AlInCu₂O₄ (No. 12), (010) facet, t_film = 7.5 Å
functional: LDA
calculated energy gap: 0.32 eV

Sc₂GeSiO₇ (No. 8), N incorporated on the O sublattice (N_O) (site 3 of 5), doped with 14.3% nitrogen
functional: PBE0
remark: doubtful
calculated widest gap in the density of states around EF: 3.352 eV

CdMn3Se4 (P3m1), Bi substituting for Se (site 4 of 4), under +2.4% of biaxial strain in the (0001) plane, 6.25% Bi
functional: PBE
lattice parameter along the a axis: 4.356 angstrom
c-axis length: 13.53 angstrom
average nearest-neighbor distance at the 4-coordinate dopant site: 2.810 angstrom
atomic volume change ΔΩ/Ω0: 0.985 %

Pt₅Pd₃Ge₄Si₄ (No. 8)
functional: r²SCAN
remark: doubtful: it includes the strain energy of another functional's geometry
ΔH_mix relative to Pd₂GeSi (Pmn21) and Pt₂GeSi (Pmn21): -19.22 meV/atom

ordered In₀.₅Ga₀.₅Sb (No. 156), (11-20) facet, t_film = 6.8 Å
functional: PBE
conduction band minimum below the vacuum level: 4.32 eV

TlSe-type TlInS2 (I4/mcm), (100) surface, 11.6 Å film
functional: PBEsol
conduction band minimum below the vacuum level: 4.82 eV

MoIrO₅ (No. 38)
functional: PBEsol
lattice parameter along the a axis: 3.754 angstrom
unit-cell edge length b: 3.905 angstrom
c-axis length: 12.34 angstrom

TeO₃ (No. 62), (100) facet, t_film = 10.6 Å
functional: PBE
surface energy: 1.12 J/m2

GaScMgO₄ (No. 160), Pb incorporated on the Ga sublattice (Pb_Ga), site fraction 1/4
functional: LDA
lattice parameter along the a axis: 3.327 angstrom
c-axis length: 25.13 angstrom
average nearest-neighbor distance at the 5-coordinate dopant site: 2.154 angstrom
atomic volume change ΔΩ/Ω0: 4.979 %

rutile-type IrO₂, (100) facet, t_film = 6.8 Å
functional: SevenNet-l3i5 (machine-learned potential)
surface energy: 1.76 J/m2

LaSi₂NbO₈ (No. 119), (100) facet, t_film = 6.9 Å
functional: PBEsol
surface energy: 0.49 J/m2

Al4PAs3 (Pmm2)
functional: r²SCAN
lattice parameter along the a axis: 3.979 angstrom
unit-cell edge length b: 7.959 angstrom
c-axis length: 5.618 angstrom

ZrSrBaGeO₆ (No. 216), neutral missing Sr atom (v_Sr), relative to the pure elements, supercell of 40 atoms
functional: LDA
remark: doubtful: it includes the strain energy of another functional's geometry
energy of formation: 9.06 eV

MoHfCN (No. 156), (11-20) facet, t_film = 7.4 Å
functional: LDA
density of states N(E) averaged over approximately EF ± 0.2 eV: 0.560 states/eV per atom

ordered Hf₀.₂₅Zr₀.₇₅O₂ (No. 1)
functional: r²SCAN+D3(BJ)-ATM
harmonic average of the effective mass of holes over crystal directions: 1.925 m₀
ΔH_mix relative to ZrO₂ (Pca21) and HfO₂ (Pca21): 0.097 meV/atom

Rb2S3 (Cmc21), (100) surface, 7.6 Å film
functional: PBE+D3(BJ)
remark: doubtful: it includes the strain energy of another functional's geometry
surface energy: 0.37 J/m2

SnNbHfS₆ (No. 156), neutral missing S atom (v_S) (site 1 of 6), relative to the pure elements, supercell of 36 atoms
functional: r²SCAN
remark: doubtful: it includes the strain energy of another functional's geometry
energy of formation: 1.82 eV

ZnHg₃Se₂TeS (No. 6)
functional: WC
remark: doubtful: it includes the strain energy of another functional's geometry
formation enthalpy: -0.23 eV atom⁻¹

ordered Zr₀.₅Ti₀.₅O₂ (No. 11)
functional: PBEsol
calculated energy gap: 3.44 eV
measured: Zr0.5Ti0.5O2 (alloy, Pbcn): band gap 3.65 eV (diffuse reflectance at room temperature)

InGaAsSb (R3m), (11-20) surface, 6.5 Å film
functional: r²SCAN
conduction band minimum below the vacuum level: 4.62 eV

Rh2CoNiTi2Al2 (Cmmm)
functional: PET-OMat-S (machine-learned potential)
aggregate shear-wave velocity VS: 2.877 km s⁻¹
Debye temperature from elastic constants: 403.2 K

AgF₂ (No. 14)
functional: PBE+D3(BJ)
lattice parameter along the a axis: 3.745 angstrom
unit-cell edge length b: 5.177 angstrom
c-axis length: 5.874 angstrom
theoretical density: 5.261 g cm⁻³
average distance from each atom to its closest neighbor: 2.092 angstrom
∠(a, c) of the conventional cell: 126.1 deg
measured: AgF2 (Pbca): density 5.942 g/cm³ (293 K)

NbYO₄ (No. 4), neutral missing Nb atom (v_Nb), 24-site supercell
functional: HSE06@PBE
calculated widest gap in the density of states around EF: 3.045 eV
calculated highest occupied to lowest unoccupied eigenvalue gap: 3.045 eV
total magnetization of the cell: 1 Bohr magnetons
highest spin magnetic moment among all atomic sites: 0.370 Bohr magnetons
measured: undoped NbYO4 (C2/c): band gap 4.4 eV (transmittance)

α-Ti (No. 194), (0001) facet, t_film = 4.6 Å
functional: PBE
average distance from each atom to its closest neighbor: 2.661 angstrom
film thickness (nucleus to nucleus): 2.052 angstrom
shortest interatomic contact: 2.661 angstrom

ordered Zn₀.₇₅Cd₀.₂₅O (No. 215)
functional: PBEsol
V/N: 12.8 Å3/atom

rhombohedral BaTiO3 (R3m)
functional: PBEsol
calculated energy gap: 2.24 eV
measured: BaTiO3 (P4mm): band gap 3.2 eV

NbBiO₄ (No. 141)
functional: WC
remark: doubtful: it includes the strain energy of another functional's geometry
formation enthalpy: -2.08 eV atom⁻¹

CaLi₂SiO₄ (No. 121), (100) facet, t_film = 12.6 Å
functional: SCAN
remark: doubtful: the cell may not be fully relaxed
conduction band minimum below the vacuum level: 2.84 eV

VRuO₄ (No. 65), (010) facet, t_film = 13.1 Å
functional: LDA
average distance from each atom to its closest neighbor: 1.842 angstrom
film thickness (nucleus to nucleus): 12.98 angstrom
shortest interatomic contact: 1.706 angstrom

antifluorite Mg₂Si, neutral Si-on-Mg antisite (Si_Mg), 24-site supercell
functional: r²SCAN
remark: doubtful
total magnetization of the cell: 0.222 Bohr magnetons
highest spin magnetic moment among all atomic sites: 0.029 Bohr magnetons

GaCuSiO₄ (No. 9), Mn incorporated on the Cu sublattice (Mn_Cu), site fraction 1/6
functional: PBEsol0
remark: doubtful: the moment doesn't fit the electron count, so bands are partly filled on this k-mesh
calculated widest gap in the density of states around EF: 1.351 eV
calculated highest occupied to lowest unoccupied eigenvalue gap: 0.000 eV
total magnetization of the cell: 4.5 Bohr magnetons
highest spin magnetic moment among all atomic sites: 4.039 Bohr magnetons

Sb4Se3S3 (Pmn21), sheet, 2 layers
functional: PBE+D3
ionization potential (IP): 5.13 eV